Computed values

Q: What does HISS give for a V(Ni)^× center (5-fold site) in tetragonal HfNi2Si2 in P4/nmm (40 atoms/cell)?
A: The N(E) within ~0.4 eV of EF is 0.328 states/eV per atom.

Task: estimate the HISS result for orthorhombic Fe4NiAl3 in Cmmm.
Answer: N(E) within ~0.4 eV of EF 0.271 states/eV per atom, degree of spin polarisation around EF -21.71 % and maximum spin magnetic moment on a single atom 2.821 μB

Q: What does HSE06 give for a neutral S-on-Sn antisite (site 2 of 2) in Hf3Sn2S5Se5 in P3m1 (45-atom cell)?
A: The computed widest DOS gap near the Fermi level EF is 1.125 eV and the computed energy separation between the highest filled and lowest empty states is 1.125 eV.

In experiments on GaSe (P63/mmc), the volume is 24.13 Å³/atom (diffraction).
Task: estimate the r2SCAN+D3(BJ)-ATM result for monoclinic GaSe in Cm.
Answer: V/N 24.7 Å³ per atom

Task: estimate the r2SCAN result for a V(Y)^× center in hexagonal Y3CuSiSe7 in P63 (24 atoms/cell) (remark: doubtful: the moment doesn't fit the electron count, so bands are partly filled on this k-mesh).
Answer: net magnetic moment of the simulation cell (spin only) 0.797 μB and maximum spin magnetic moment on a single atom 0.230 μB

Task: estimate the r2SCAN result for the (11-20) surface of Tl3AsSe3 in R3m (14.7 Å film).
Answer: surface energy γ 0.24 J/m²

Task: estimate the PET-MAD-S 1.6 (machine-learned potential) result for Ba4NaAgLi2Te4F4 in I-42m.
Answer: polycrystalline shear wave velocity 2.006 km s⁻¹ and Debye temperature from elastic wave velocities 225.6 K

Q: What does TM give for monoclinic Rb5RaK4Cu2Sb4 in Cm (distant dopant pair) (remark: doubtful: it includes the strain energy of another functional's geometry)?
A: The energy change ΔE on forming the pair from isolated defects is 0.370 eV.

Task: estimate the PBEsol result for a Br(O) center (site 1 of 2) in monoclinic NiB2O4 in C2/c (dopant: Br, 3.12%) (remark: not the ground state; doubtful: the cell isn't fully relaxed).
Answer: computed widest DOS gap near the Fermi level EF 0.605 eV and computed energy separation between the highest filled and lowest empty states 0.000 eV

Q: What does MACE-MPA-0 (machine-learned potential) give for an Al(Cu)^× center (next to 8 Al and 4 Pt) in tetragonal Pt3Cu2Al3 in P4mm (supercell size: 32 atoms, reference: pure elements)?
A: The defect formation energy is -0.32 eV.

Task: estimate the PET-OMat-S+D3(BJ) (machine-learned potential) result for orthorhombic SrScAgSe3 in Cmcm.
Answer: Debye temperature from elastic wave velocities 249.0 K

Q: What does r2SCAN+rVV10 give for a neutral In vacancy in a sheet of InCrS3 (20-atom cell, from the pure elements) (remark: doubtful)?
A: The defect formation energy is 4.09 eV.

Q: What does DD-r2SCANH give for Ag2MnSiS4 in I-42m?
A: The computed bandgap energy is 2.60 eV.

Q: What does HSE06 give for triclinic V2AgO6 in P-1?
A: The computed bandgap energy is 1.85 eV.

Q: What does PBEsol give for a film with its surfaces parallel to the (100) planes of FeIrB (thickness ≈ 8 Å, indices referred to the ordered cell, Ru substituted for the outermost Fe)?
A: The N(E) within ~0.2 eV of EF is 0.700 states/eV per atom, the degree of spin polarisation around EF is -16.67 % and the maximum spin magnetic moment on a single atom is 2.444 μB.

Experiment gives undoped Bi4Si3O12 (I-43d) an optical gap of 4.35 eV (single crystal, transmission cut-off wavelength).
Task: estimate the r2SCAN result for a Ni(Bi) center in cubic Bi4Si3O12 in I-43d (1 in every 8 substituted) (remark: doubtful: the run may have ended in a false, metastable or unconverged electronic or spin state).
Answer: computed widest DOS gap near the Fermi level EF 2.463 eV and computed energy separation between the highest filled and lowest empty states 0.000 eV

Task: estimate the PBEsol result for the monoclinic Ti3Ni2Si4 (0 0 1) surface in C2/m (20.4-Å-thick slab).
Answer: work function φ 3.91 eV

Task: estimate the r2SCAN result for trigonal Zr3TiSb2As2 in P3m1.
Answer: N(E) within ~0.4 eV of EF 0.369 states/eV per atom

Task: estimate the SevenNet-0 (machine-learned potential) result for Y9Al3SO2 in P-3m1.
Answer: V/N 23.4 Å³ per atom

Task: estimate the HSEsol result for the (101) surface of Ta4CoP in P4/mcc (5.7 Å film).
Answer: work function φ 4.23 eV

Q: What does r2SCAN give for F substituting for N in delta-WN in P-6m2 (5.56% F) (remark: doubtful: the result may have an error that comes from the set-up or the analysis)?
A: The ⟨d⟩ from the doped site to its 6 NNs is 2.381 Å.

Task: estimate the v2-sregTM result for orthorhombic CaNb3O6 in Immm.
Answer: N(E) within ~0.4 eV of EF 0.371 states/eV per atom

Q: What does PBEsol give for monoclinic Si3Ge2C3 in C2?
A: The V/N is 13.2 Å³ per atom.

Q: What does HSEsol give for the cubic SrCaSn (1 1 0) surface in F-43m (10.9-Å-thick slab)?
A: The CBM depth below vacuum is 2.67 eV.

Q: What does HSE06 give for a C(S)^× center in trigonal Hf8C3N3S2 in P-3m1 (48 atoms/cell)?
A: The N(E) within ~0.4 eV of EF is 0.214 states/eV per atom.

Task: estimate the r2SCAN+D3(BJ)+SOC result for the hexagonal PtPd3 (11-20) surface in P-6m2 (5.5-Å-thick slab).
Answer: computed bandgap energy 0.00 eV

Task: estimate the rVV10 result for a free-standing 2D crystal of rhombohedral Y2CBr2 in R-3m (2-layer).
Answer: CBM depth below vacuum 4.88 eV

Q: What does r2SCAN give for tetragonal MgCdZn2O4 in I-4m2 (remark: doubtful)?
A: The hole effective mass mh* harmonically averaged over directions is 0.687 m_e.

Task: estimate the PET-MAD-S 1.6 (machine-learned potential) result for the monoclinic Y3Sc2 (0 0 1) surface in C2/c (12.4-Å-thick slab).
Answer: surface energy γ 1.29 J/m²

Q: What does PBEsol give for a neutral Al-on-Ag antisite in Ag2CuAl2 in R-3m (35-atom cell, from the pure elements)?
A: The defect formation energy is -0.23 eV.

Q: What does BEEF-vdW give for rhombohedral Sc2Au4ZnGa in R-3m?
A: The N(E) within ~0.2 eV of EF is 0.490 states/eV per atom.

Task: estimate the MACE-MPA-0 (machine-learned potential) result for monoclinic Sr6LiMgIn4 in C2/m.
Answer: V/N 34.8 Å³ per atom